{"compound": "KCuTe2", "space_group": "P4/nmm, No. 129", "method": "r2SCAN+rVV10", "average volume per atom [Å3/atom]": 28.7}
{"compound": "OsB2", "space_group": "P6_3/mmc, No. 194", "method": "PBEsol", "average volume per atom [Å3/atom]": 8.9, "experiment": "OsB2 (Pmmn): volume = 9.14 Å³/atom (diffraction)"}